Computed values

formula, symmetry, system, functional, result, observed
Cs4Cu2BiAs, Amm2, -, r2SCAN+rVV10, "density of states effective mass for electrons 0.91 m_0; 300 K effective density of conduction-band states N_C 2.2e+19 cm⁻³; energy separation to the next conduction band 0.31 eV; hole effective mass m_p* 2.1 m_0; m*_DOS,h 3.0 m_0; valence-band effective DOS at 300 K 1.3e+20 cm⁻³", -
rhombohedral Na3CoN6O12, R-3, -, r2SCAN+U, mean atomic volume 11.8 A^3/atom, "volume 11.70 Å³/atom (10 K, diffraction)"
La4SiSb2, I-42d, 121Sb Mössbauer spectrum, r2SCAN+rVV10, Sb isomer shift δ (vs. InSb) 1.23 mm/s; Sb quadrupole interaction eQV_zz 2.81 mm/s; V_zz at the Sb nucleus 6.40 ×10²¹ V/m²; (V_xx − V_yy)/V_zz at the Sb site 0.98, -
monoclinic AgTe5, Cm, -, r2SCAN+rVV10, formation enthalpy 0.09 eV per atom, -
tetragonal Al15Cu2Pt3La5, I4mm, -, r2SCAN, electron occupation of the 3d subshell per copper atom 9.7; occupied Cu 3d band center relative to the Fermi level -3.56 eV; electron occupation of the 3p subshell per aluminum atom 2.2; occupied Al 3p band center relative to the Fermi level -2.96 eV, -
rhombohedral NbEu6O12, R-3, -, r2SCAN, Nb–O nearest-neighbor distance 2.01 Å; Eu–O nearest-neighbor distance 2.22 Å, -
RaLuAgS3, C2/m, -, r2SCAN, distance to the convex hull 25 meV atom⁻¹; atomisation energy per atom 4.71 eV per atom; density ρ 6.70 g/cm3; formation energy with SOC -1.784 eV per atom, -
hexagonal CoNbB, P-62m, -, r2SCAN, electron occupation of the 4d subshell per niobium atom 4.2; occupied Nb 4d band center relative to the Fermi level -3.36 eV; electron occupation of the 3d subshell per cobalt atom 7.7; occupied Co 3d band center relative to the Fermi level -2.79 eV; electron occupation of the 2p subshell per boron atom 2.7; occupied B 2p band center relative to the Fermi level -3.79 eV, -
monoclinic PtN2H8O2Cl2, P2_1/m, -, r2SCAN+rVV10, "density of states effective mass for electrons 3.5 m_0; 300 K effective density of conduction-band states N_C 1.6e+20 cm⁻³; energy separation to the next conduction band 0.01 eV; hole effective mass m_p* 3.4 m_0; m*_DOS,h 4.1 m_0; valence-band effective DOS at 300 K 2.1e+20 cm⁻³", -
Na5AgGe2S7, C2/c, -, r2SCAN, elastic constant C44 15.3 GPa; elastic constant C55 16.8 GPa; elastic constant C66 15.5 GPa; elastic constant C15 -6.3 GPa; elastic constant C25 -2.1 GPa; elastic constant C35 3.8 GPa, -
Sr2Ti2SbAsOF2, I4mm, -, r2SCAN, separation of the two highest valence bands in the VBM spin channel 0.05 eV, -
cubic MoW7, Im-3m, -, r2SCAN, elastic shear modulus 154 GPa; elastic modulus 397 GPa; Poisson ratio (ν) 0.29; density ρ 18.1 g/cm3; inverse volume compressibility 314 GPa; universal anisotropy 0.03, -